First-principles data

Q: What does r2SCAN meta-GGA give for PdAuSn8 [C222]?
A: The lattice constant a is 6.497 Å, the lattice constant b is 11.68 Å, the lattice constant c is 6.533 Å, the density is 8.393 g/cm³ and the mean distance to the nearest neighbour is 2.816 Å.

Task: estimate the GGA-PBE result for PbGe7 [P3m1] (+1% [0001] uniaxial strain).
Answer: lattice constant a 4.161 Å, lattice constant c 13.99 Å, density 5.663 g/cm³, mean distance to the nearest neighbour 2.544 Å, shortest distance from Pb to its first shell of neighbours 2.680 Å and longest distance from Pb to its first shell of neighbours 2.774 Å

Q: What does GGA-PBEsol give for Ir2Pd3 [Immm]?
A: The lattice constant a is 2.720 Å, the lattice constant b is 3.872 Å, the lattice constant c is 13.56 Å, the density is 16.37 g/cm³, the mean distance to the nearest neighbour is 2.679 Å and the shortest distance from Ir to its first shell of neighbours is 2.636 Å.

Q: What does GGA-PBEsol give for In2GaAlSb4 [P3m1] (under biaxial strain of -2.4% in the (0001) plane)?
A: The lattice constant a is 4.356 Å, the lattice constant c is 14.89 Å, the density is 5.519 g/cm³, the mean distance to the nearest neighbour is 2.690 Å, the shortest distance from Ga to its first shell of neighbours is 2.645 Å and the longest distance from Ga to its first shell of neighbours is 2.661 Å.

Q: What does GGA-PBE give for GeSiO4 [Fmmm]?
A: The lattice constant a is 5.430 Å, the lattice constant b is 12.92 Å, the lattice constant c is 13.50 Å, the density is 2.309 g/cm³ and the mean distance to the nearest neighbour is 1.656 Å.

Q: What does GGA-PBE give for Sr2MgReO6 [Fm-3m]?
A: The lattice constant a is 7.957 Å, the density is 6.351 g/cm³, the mean distance to the nearest neighbour is 2.115 Å, the shortest distance from Re to its first shell of neighbours is 1.924 Å and the longest distance from Re to its first shell of neighbours is 1.924 Å.

Q: What does PBE+U give for SrEu2Au2 [R-3]?
A: The lattice constant a is 9.627 Å and the lattice constant c is 18.41 Å.

Task: estimate the r2SCAN meta-GGA result for RuAs [Pnma].
Answer: lattice constant a 5.699 Å, lattice constant b 3.374 Å, lattice constant c 6.332 Å, density 9.602 g/cm³, mean distance to the nearest neighbour 2.455 Å and shortest distance from Ru to another atom 2.455 Å
As measured, it has a = 5.717, b = 3.338, c = 6.313 Å (powder X-ray diffraction, on the paper's own axes).

Task: estimate the GGA-PBEsol result for FeMoPAs [P3m1].
Answer: lattice constant a 3.296 Å, lattice constant c 5.813 Å, density 7.825 g/cm³ and mean distance to the nearest neighbour 2.319 Å

Q: What does GGA-PBEsol give for Ru4Ir [Cm] (+3% uniaxial strain along [010])?
A: The lattice constant a is 9.667 Å, the lattice constant b is 2.781 Å, the lattice constant c is 10.20 Å, the density is 14.48 g/cm³, the mean distance to the nearest neighbour is 2.620 Å and the shortest distance from Ir to its first shell of neighbours is 2.618 Å.

Task: estimate the GGA-PBEsol result for MgFeO2 [R-3m] (-0.8% biaxial strain in the (0001) plane).
Answer: lattice constant a 2.931 Å, lattice constant c 15.11 Å, density 4.968 g/cm³, mean distance to the nearest neighbour 2.090 Å, shortest distance from Mg to its first shell of neighbours 2.070 Å and longest distance from Mg to its first shell of neighbours 2.070 Å

Q: What does DFT-LDA give for AlTaO4 [P-4m2]?
A: The lattice constant a is 3.366 Å, the lattice constant c is 5.050 Å, the density is 7.891 g/cm³ and the mean distance to the nearest neighbour is 1.902 Å.
In the lab, AlTaO4 (alumotantite, Pbcn) shows a density of 7.47 g/cm³.

Task: estimate the GGA-PBEsol result for GeSi3 [P3m1] (at 4 GPa).
Answer: lattice constant a 3.817 Å, lattice constant c 18.93 Å, density 3.272 g/cm³, mean distance to the nearest neighbour 2.337 Å, shortest distance from Si to its first shell of neighbours 2.328 Å and longest distance from Si to its first shell of neighbours 2.385 Å

Task: estimate the GGA-PBEsol result for Ga5P2As3 [Imm2].
Answer: lattice constant a 3.941 Å, lattice constant b 19.69 Å, lattice constant c 5.564 Å, density 4.887 g/cm³, mean distance to the nearest neighbour 2.385 Å and shortest distance from Ga to its first shell of neighbours 2.356 Å

Q: What does PBE+D3(BJ) give for SnReS4 [P-6m2] (+1.5% [1-100] uniaxial strain)?
A: The lattice constant a is 3.444 Å, the lattice constant c is 11.64 Å, the density is 6.084 g/cm³, the mean distance to the nearest neighbour is 2.494 Å, the shortest distance from Sn to its first shell of neighbours is 2.566 Å and the longest distance from Sn to its first shell of neighbours is 2.576 Å.

Task: estimate the GGA-PBEsol result for GaAl3As4 [Amm2] (+2.4% biaxial strain in the (100) plane).
Answer: lattice constant a 3.966 Å, lattice constant b 8.223 Å, lattice constant c 11.61 Å, density 3.950 g/cm³, mean distance to the nearest neighbour 2.473 Å and shortest distance from As to its first shell of neighbours 2.473 Å